{"compound": "HgZnSe₂", "space_group": "R3m", "method": "DFT (LDA)", "frequency of the lowest Γ-point optical mode (negative values denote imaginary frequencies) [cm⁻¹]": 30.97}
{"compound": "BaLaRu₂O₆", "space_group": "Fm3̄m", "method": "DFT-HSE06", "maximum site-projected spin moment [μ_B]": 0.890}
{"compound": "LuAl₃O₆", "space_group": "R3", "system": "uniaxially strained by +1.6% along [11̄00]", "method": "DFT-PBE", "volume per atom [Å3/atom]": 9.9}
{"compound": "Si₂GeSn", "space_group": "P3m1", "system": "(101̄0) biaxial strain, ε = +1.2%", "method": "GFN1-xTB (tight binding)", "energy relative to the unstrained structure [meV/atom]": 2.642, "half-trace of the in-plane stress tensor (compression negative) [GPa]": 1.370}
{"compound": "K₂MoAgBr₆", "space_group": "Fm3̄m", "method": "DFT-PBEsol", "lattice parameter along the a axis [Å]": 10.63, "ρ_calc [g cm⁻³]": 4.205, "mean nearest-neighbor separation [Å]": 2.828}
{"compound": "Ga₂TeSe", "space_group": "P6̄m2", "method": "PBE+D3(BJ)", "Hill-averaged shear modulus GH [GPa]": 17.74, "polycrystalline Young's modulus (Hill) [GPa]": 44.41, "c11 [GPa]": 79.11, "c12 [GPa]": 21.73, "c13 [GPa]": 12.58, "c33 [GPa]": 36.99}
{"compound": "trigonal Se", "space_group": "P3221", "system": "at 4 GPa", "method": "PBE+D3", "frequency of the lowest Γ-point optical mode (negative values denote imaginary frequencies) [cm⁻¹]": 143.0}
{"compound": "Ir₃MgN", "space_group": "Pm3̄m", "method": "PET-OMat-S (machine-learned potential)", "remark": "without LO-TO splitting", "highest optical phonon frequency at Γ [cm⁻¹]": 262}
{"compound": "Nb₅C₂N₃", "space_group": "Immm", "system": "(001) biaxial strain, ε = +2.4%", "method": "DFT-PBE", "calculated band-gap energy [eV]": 0.00}
{"compound": "CsPbBr₃", "space_group": "Pm3̄m", "system": "with the lattice vectors of CsPbI₃", "method": "LAK", "calculated band-gap energy [eV]": 2.72}
{"compound": "demicheleite-(Br) (BiSBr)", "experimental value": "volume 26.00 Å³/atom (diffraction)", "method": "PET-OMAD-S+D3(BJ) (machine-learned potential)", "volume per atom [Å3/atom]": 24.8}
{"compound": "AlSb", "system": "sheet", "method": "PET-MAD-S 1.6 (machine-learned potential)", "frequency of the lowest Γ-point optical mode (negative values denote imaginary frequencies) [cm⁻¹]": 43.50}
{"compound": "TiPdSi₂", "space_group": "Pmn2₁", "method": "DFT-PBEsol", "N(E) within ~0.2 eV of EF [states/eV per atom]": 0.430}
{"compound": "Ga₅AlAs₆", "space_group": "R3", "method": "GFN1-xTB (tight binding)", "volume per atom [Å3/atom]": 23.6}
{"compound": "NbVO₅", "space_group": "Cm", "system": "sheared by +4.5% between the [010] and [100] axes", "method": "DFT-r2SCAN", "mean nearest-neighbor separation [Å]": 1.764, "shortest bond length from Nb to its first coordination sphere [Å]": 1.773, "maximum distance from Nb to its first-shell neighbors [Å]": 1.956}
{"compound": "Ta₂O₅", "space_group": "I4/mmm", "experimental value": "Ta2O5 (phase not stated): formation enthalpy -2100 kJ/mol (298 K)", "method": "DFT-PBEsol", "remark": "doubtful: it includes the strain energy of another functional's geometry", "formation energy per atom [eV per atom]": -2.75}
{"compound": "Pt₃TeSSe₄", "system": "2D sheet, -0.8% uniaxial strain along the shortest lattice vector", "method": "DFT-PBEsol", "energy relative to the unstrained structure [meV/atom]": 0.564, "uniaxial stress (tension positive) [N/m]": -0.543}
{"compound": "InAlTe₂", "space_group": "R3̄m", "system": "uniaxially strained by -1.2% along [112̄0]", "method": "DFT-PBE", "lattice parameter along the a axis [Å]": 4.160, "cell length c [Å]": 23.53, "ρ_calc [g cm⁻³]": 5.655, "mean nearest-neighbor separation [Å]": 2.975, "shortest bond length from Al to its first coordination sphere [Å]": 2.844, "maximum distance from Al to its first-shell neighbors [Å]": 2.867}
{"compound": "Sc₂O₂Se", "space_group": "I4̄m2", "method": "DFT-r2SCAN", "effective mass of electrons [m_0]": 0.27}
{"compound": "Cu₂In₃Sn", "space_group": "Amm2", "method": "DFT-r2SCAN", "maximum distance from Sn to its first-shell neighbors [Å]": 3.320}
{"compound": "SnPBr", "space_group": "P3m1", "method": "DFT-r2SCAN", "remark": "doubtful: it includes the strain energy of another functional's geometry", "formation energy per atom [eV per atom]": -0.24}
{"compound": "Mg₄HfSiO₈", "space_group": "C2/m", "system": "under an applied pressure of 12 GPa", "method": "MACE-MPA-0 (machine-learned potential)", "volume per atom [Å3/atom]": 10.3}
{"compound": "4H-SiC", "system": "uniaxially strained by -1.6% along [0001]", "method": "GFN1-xTB (tight binding)", "frequency of the lowest Γ-point optical mode (negative values denote imaginary frequencies) [cm⁻¹]": 166.3}
{"compound": "TaNb₂VO₁₀", "space_group": "Pm", "method": "LAK", "calculated band-gap energy [eV]": 1.30}
{"compound": "NaLiAu₂Ge₂", "space_group": "Imm2", "system": "(100) biaxial strain, ε = +2.4%", "method": "DFT-PBEsol", "volume per atom [Å3/atom]": 19.2}
{"compound": "LiPSe₂", "space_group": "Cm", "method": "DFT-PBE", "frequency of the lowest Γ-point optical mode (negative values denote imaginary frequencies) [cm⁻¹]": 59.87}
{"compound": "Ba2ZrS4", "space_group": "I4/mmm", "method": "PET-OMAD-S (machine-learned potential)", "frequency of the lowest Γ-point optical mode (negative values denote imaginary frequencies) [cm⁻¹]": 48.44}
{"compound": "K₃Cl₂Br", "space_group": "I4/mmm", "system": "+3% strain along [110], no Poisson relaxation", "method": "PET-OMAD-S (machine-learned potential)", "remark": "without LO-TO splitting", "highest optical phonon frequency at Γ [cm⁻¹]": 142}
{"compound": "Ta2NbMoP4", "space_group": "P3m1", "system": "+4.5% biaxial strain in the (0001) plane, other dimensions held", "method": "WC", "N(E) within ~0.2 eV of EF [states/eV per atom]": 0.325, "energy relative to the unstrained structure [meV/atom]": 74.42, "half-trace of the in-plane stress tensor (compression negative) [GPa]": 15.79}
{"compound": "Y3ScO6", "space_group": "R3", "method": "DFT-PBEsol", "remark": "doubtful", "harmonic average of the effective mass of holes over crystal directions [m_0]": 1.553}
{"compound": "B₂NAs", "space_group": "P6̄m2", "method": "rev-vdW-DF2", "frequency of the lowest Γ-point optical mode (negative values denote imaginary frequencies) [cm⁻¹]": -274.5}
{"compound": "HfTa₂C₃", "space_group": "C2/m", "method": "SevenNet-l3i5 (machine-learned potential)", "volume per atom [Å3/atom]": 11.6}